Simulation summary

Crystal, Symmetry, System, Theory, Remark, Result, experiment
GaIn2Sb3, "C222, No. 21", -, MACE-MPA-0 (machine-learned potential), -, volume 33.9 A^3/atom, -
nickeline (NiAs), -, -, AM05, -, volume 14.0 A^3/atom, volume = 14.07 Å³/atom (diffraction)
AuAlNBr, R3m, -, LDA, doubtful: it includes the strain energy of another functional's geometry, heat of formation 0.12 eV/atom, -
ZrGeSi2O8, P2/m, -1% biaxial strain in the (100) plane, LDA, -, hole eff. mass (directional harmonic avg.) 1.601 m_0, -
ordered Cd0.5Zn0.5Te, "Cm, No. 8", -, HSE06@PBE, -, theoretical minimum direct energy gap 1.624 eV, -
SnZnCdO4, "Imma, No. 74", -, SevenNet-0 (machine-learned potential), -, heat of formation -1.41 eV/atom, -
VLi8O6, "R-3, No. 148", on the lattice of Li8HfO6, PBE, doubtful, D(E) averaged from about 0.4 eV below to about 0.4 eV above E_F 0.235 states/eV per atom; spin polarisation of the electronic states near the Fermi level 99.33 %, -
ZnPtSb2, "P-3m1, No. 164", -, SevenNet-0 (machine-learned potential), -, G_H 12.21 GPa; Hill-averaged Young's modulus 34.54 GPa; elastic stiffness coefficient c11 79.49 GPa; elastic stiffness coefficient c12 64.03 GPa; elastic stiffness coefficient c13 47.46 GPa; elastic stiffness coefficient c33 130.6 GPa, -
NiFe, Pm-3m, -, PBE, -, volume 11.7 A^3/atom, NiFe (P4/mmm): volume = 11.49 Å³/atom (diffraction)
ordered WS1.25Se0.75, "Pm, No. 6", -0.5% biaxial strain in the (001) plane, PBE+D3(BJ), -, volume 18.2 A^3/atom, -
zinc blende AlAs, "F-43m, No. 216", -1% biaxial strain in the (001) plane, HSE06@PBE, -, theoretical band gap E_g 2.01 eV, "unstrained AlAs (cubic, F-43m): band gap = 2.16 eV (indirect)"
TiAl2CaO6, "P4/mmm, No. 123", -, PBEsol, -, hole eff. mass (directional harmonic avg.) 0.604 m_0, -
CaAl2Ge2, P-3m1, -, PBEsol, -, D(E) averaged from about 0.2 eV below to about 0.2 eV above E_F 0.122 states/eV per atom, -
GaAgO2, "R3m, No. 160", -, PBEsol, -, relative energy E_rel (reference: I-42d structure) -32.32 meV per atom, -
Al4In2Sb3As3, "Cm, No. 8", -, MACE-MPA-0 (machine-learned potential), -, volume 28.2 A^3/atom, -
Zn2CaGe2, "P4/nmm, No. 129", -, AM05, -, D(E) averaged from about 0.2 eV below to about 0.2 eV above E_F 0.195 states/eV per atom, -
Au4In7Sb, Amm2, at 4 GPa, LAK, -, theoretical band gap E_g 0.00 eV, -
ZnIn2Ge, "Cmcm, No. 63", -, PBE, doubtful, D(E) averaged from about 0.2 eV below to about 0.2 eV above E_F 0.370 states/eV per atom, -
TaNBr, "Cmmm, No. 65", at 4 GPa, PBE, -, unit cell dimension a 6.721 Å; b 9.593 Å; unit-cell parameter c 3.159 Å; calculated density 8.963 g/cm3; average nearest-neighbor distance 2.231 Å; minimum distance from Ta to its nearest neighbors 2.011 Å, -
Hf3CN2, Immm, -, revPBE, -, D(E) averaged from about 0.2 eV below to about 0.2 eV above E_F 0.254 states/eV per atom, -
cubic BAs, F-43m, -, GW (G0W0 from LDA), -, theoretical band gap E_g 1.82 eV, "band gap = 1.82 eV (cubic (zinc blende), single crystal, 300 K, UV-visible absorption)"
Heusler SnNi2Mn, "Fm-3m, No. 225", -, r²SCAN, -, net magnetization 1.12 μ_B/atom, saturation moment per atom = 1.02 μB
GaPr3C, "Pm-3m, No. 221", -, PBE+D4+U, -, net magnetization 1.27 μ_B/atom, -
ordered ZnS0.5Se0.5, "P-4m2, No. 115", -, PBE, -, volume 21.8 A^3/atom, -
SrIn2Ag, P4/mmm, -, PET-OMat-S (machine-learned potential), -, volume 26.5 A^3/atom, -
ordered TiGe0.5Si1.5, "Aem2, No. 39", -, LDA, -, heat of formation -0.41 eV/atom, -
HfAl2BaO6, "P4/mmm, No. 123", -, r²SCAN+rVV10, -, hole eff. mass (directional harmonic avg.) 2.056 m_0, -
KSrTiBiO6, F-43m, -, PBEsol, -, theoretical minimum direct energy gap 0.626 eV, -
TaSe2, -, nanosheet, rVV10, doubtful, WF 4.74 eV, -
ordered Sc0.5In0.25Al0.25N, "Pmmm, No. 47", at 15 GPa, PBEsol, -, theoretical minimum direct energy gap 0.724 eV, -
HfNbTi2O8, Cmm2, +4.5% shear strain between [100] and [001], WC, -, net magnetization 0.05 μ_B/atom, -
Ga6Ni7Sc4, "Im-3m, No. 229", -, PBE, -, highest spin moment of any atom 0.000 μ_B, -